cobalt vanadium telluride (CoVTe4) (space group P-6m2, no. 187); rev-vdW-DF2; magnetic moment per atom 0.12 μB per atom
Pb6SeS2Te3 (space group P31m, no. 157); r2SCAN; electron effective mass 0.59 mₑ
strontium titanium tin oxide (Sr2TiSnO6) (space group P4/mmm, no. 123); rSCAN (remark: doubtful: it includes the strain energy of another functional's geometry); heat of formation -3.00 eV/atom
PbSnO3 (lead metastannate) (space group Amm2, no. 38), +1.5% biaxial strain in the (010) plane; PET-MAD-S 1.6 (machine-learned potential) (remark: without LO-TO splitting); highest phonon wavenumber at q = 0 (without LO–TO splitting) 633 cm-1
indium aluminum oxide (InAlO3) (space group I4/mcm, no. 140), on the lattice of LaAlO3; HSE06@PBE; calculated minimum direct energy gap 1.430 eV
yttrium zirconium oxide (Y2ZrO5) (space group C2/c, no. 15); PBEsol; lattice parameter along the a axis 11.72 angstrom; unit-cell parameter b 5.488 angstrom; c lattice constant 7.624 angstrom; density ρ 5.158 g cm⁻³; nearest-neighbor distance averaged over all atoms 2.113 angstrom; ∠(a, c) of the conventional cell 113.5 deg
magnesium chromium oxide (Mg3CrO5) (space group P4/nmm, no. 129); PBE+U; magnetic moment per atom 0.22 μB per atom
Mo2SSe2Te (space group P3m1, no. 156), +1.6% biaxial strain in the (0001) plane; PBE+D3(BJ); strain energy per atom 6.484 meV per atom; average in-plane normal stress (+ tensile, − compressive) 3.280 GPa
Al2AsSb (space group R3m, no. 160); PBE+D3(BJ); heat of formation -0.21 eV/atom
MgCd5S6 (space group P31m), +2% uniaxial strain along [0001]; r2SCAN; mean strain normal to the load axis -0.640 %
tin strontium hafnium oxide (SnSrHf2O6) (space group P4/mmm, no. 123); SevenNet-0 (machine-learned potential); lowest zone-centre optic mode frequency (negative when imaginary) -177.0 cm-1
Zn8S7Se (space group P3m1, no. 156), at 20 GPa; MACE-MPA-0 (machine-learned potential); V/N 17.2 Å³ per atom
hafnium zirconium sulfide (HfZr3S8) (space group P-43m, no. 215); r2SCAN (remark: doubtful: it includes the strain energy of another functional's geometry); heat of formation -1.57 eV/atom
Li16Nb2N8O (space group R-3), +1.5% biaxial strain in the (11-20) plane; r2SCAN+rVV10; calculated minimum direct energy gap 3.939 eV
Sc4C3N (space group Pm-3m); PBEsol; V/N 12.1 Å³ per atom
LuSbPNF2 (space group Pm); PET-OMat-S (machine-learned potential); V/N 18.4 Å³ per atom
indium gallium nitride (InGaN2) (space group P3m1, no. 156), +1% biaxial strain in the (0001) plane; GFN1-xTB (tight binding); strain energy per atom 1.544 meV per atom; average in-plane normal stress (+ tensile, − compressive) 1.585 GPa
Ni2GeSi (space group Pmm2, no. 25), +2% biaxial strain in the (001) plane; PBEsol; V/N 12.4 Å³ per atom
Ge5SiN8 (space group R-3m, no. 166), -1.2% uniaxial strain along [1-100]; r2SCAN; V/N 9.6 Å³ per atom
IrRh2 intermetallic (space group P-3m1, no. 164), -2.4% biaxial strain in the (0001) plane; PBE; lattice strain perpendicular to the (0001) planes 1.312 %
Sc2InC MAX phase; optB88-vdW; density of electronic states g(E) within roughly 0.2 eV on either side of the Fermi level 0.506 states/eV per atom
B2 HfRu (space group Pm-3m, no. 221), -3% biaxial strain in the (110) plane; PW91; V/N 16.5 Å³ per atom [measured: unstrained HfRu (Pm-3m): volume 16.90 Å³/atom (diffraction)]
fluorite-type stannic oxide; PBE; B_0 170 GPa [measured: SnO2 (rutile, P42/mnm): bulk modulus 212.3 GPa]
samarium lead vanadium oxide (SmPb2VO6) (space group C2/c, no. 15); PBE+U; V/N 14.3 Å³ per atom
barium cadmium fluoride (Ba3CdF8) (space group Pm, no. 6); PBEsol; V/N 16.5 Å³ per atom
RbKBrI (space group P4/mmm); GW (G₀W₀@PBE); calculated bandgap energy 6.23 eV
lithium hafnium tungsten selenide (Li2HfWSe6) (space group R3, no. 146); PBE; V/N 22.5 Å³ per atom
InGaB2N4 (space group P-42m, no. 111); PET-OMAD-S+D3(BJ) (machine-learned potential); V/N 9.0 Å³ per atom
GeS2 (germanium(IV) sulfide) (space group Ibam, no. 72); HSE06+D3(BJ); calculated bandgap energy 3.07 eV [measured: GeS2 (amorphous): optical gap 3.15 eV]
barium strontium zirconium oxide (BaSrZr2O6) (space group P4/mmm, no. 123), -4.5% biaxial strain in the (001) plane, other dimensions held; LDA; strain energy per atom 91.09 meV per atom; average in-plane normal stress (+ tensile, − compressive) -25.98 GPa
potassium niobium oxide (K3NbO8) (space group I-42m, no. 121), -2% biaxial strain in the (110) plane; PBEsol (remark: doubtful); orientationally averaged effective hole mass (harmonic average) 3.428 mₑ
Al2PSb (space group R3m, no. 160), +1.6% biaxial strain in the (0001) plane; PET-MAD-S 1.6 (machine-learned potential); strain energy per atom 4.901 meV per atom; average in-plane normal stress (+ tensile, − compressive) 1.951 GPa